With r2SCAN-L, we obtain for HfZr2PdNi3Sb4 (Pm) a density of states within about 0.4 eV of the Fermi energy of 0.473 states/eV per atom.
With DFT (r2SCAN), we obtain for MoWPt4Si6 (Pm) (-1% isotropic strain within the (001) plane) a density of states within about 0.4 eV of the Fermi energy of 0.200 states/eV per atom, a ΔE vs. the undeformed cell of 3.984 meV atom⁻¹ and a mean in-plane stress (negative in compression) of -4.236 GPa.
With PBEsol+D3, we obtain for NaInGeS4 (I-4) a calculated E_g of 2.5 eV.
With DFT (r2SCAN), we obtain for CaS2 (Pna2_1) a calculated E_g of 2.5 eV.
With DFT (r2SCAN), we obtain for Mn3Co4Al (Cmcm) a formation energy per atom of -0.3 eV/atom.
Calculations on Si (C2/m) with BEEF-vdW yield a V/N of 22 A^3/atom. When Si (Fd-3m) is measured, the volume is 20.02 Å³/atom (diffraction).
Calculations on NbO2 (Fm-3m) with r2SCAN+SOC yield a V/N of 10 A^3/atom. In experiments on NbO2 (I41/a), the volume is 11.59 Å³/atom (diffraction).
With hybrid DFT (HSE06), we obtain for BeS (P4_2/mnm) a formation energy per atom of -1.1 eV/atom. As measured, BeS (F-43m) has a formation enthalpy of -1.22 eV/atom (298 K).
With DFT (r2SCAN), we obtain for LaW2Si2C (P4/mmm) a V/N of 16 A^3/atom.
Calculations on TiNb2Ru4Al (R-3m) with PET-OMat-S (machine-learned potential) yield a softest optical mode frequency at q = 0 (negative if unstable) of 122.2 1/cm.
Calculations on Sc2MnFeIr2Al2 (P-4m2) with r2SCAN+rVV10 yield a net magnetization of 0.7 μ_B/atom.
With DFT (PBEsol), we obtain for Ta3NbRu4 (I4/mmm) (+0.8% uniaxial strain along [110]) a V/N of 16 A^3/atom.
Calculations on Nb5Pb (Cmmm) with v2-sregTM yield a density of states within about 0.2 eV of the Fermi energy of 0.843 states/eV per atom.
With r2SCAN+D3(BJ), we obtain for C6H2F4O2 (P2_1/c) (+1% isotropic strain within the (010) plane) (remark: without LO-TO splitting) a highest optical phonon frequency at Γ of 3459 1/cm.
With OFR2, we obtain for TiMnPd6 (P4/mmm) (at p = 10 GPa) a density of states within about 0.2 eV of the Fermi energy of 0.693 states/eV per atom, a spin polarization around the Fermi energy of 16.87 % and a largest local magnetic moment (spin contribution) of 3.915 Bohr magnetons.
Calculations on Sr2ZnO2Cl2 (C2/m) with rev-vdW-DF2 yield a V/N of 20 A^3/atom.